Calculated properties

| formula | space group | case | functional | remark | highest phonon wavenumber at q = 0 (without LO–TO splitting) [cm^-1] | lab value |
|---|---|---|---|---|---|---|
| VMo2TaS8 | No. 25 | +3% [010]/[100] shear strain | r2SCAN+D3(BJ) | without LO-TO splitting | 430 | - |
| PdCd | Pnma | - | r2SCAN meta-GGA | without LO-TO splitting | 180 | - |
| BaSi2 | No. 191 | - | DFT (PBEsol) | without LO-TO splitting | 439 | BaSi2 (orthorhombic, Pnma): highest zone-centre phonon = 486 cm⁻¹ (film, Raman microscopy) |
| ScW | P4/nmm | on the lattice of TiW | DFT (PBEsol) | without LO-TO splitting | 308 | - |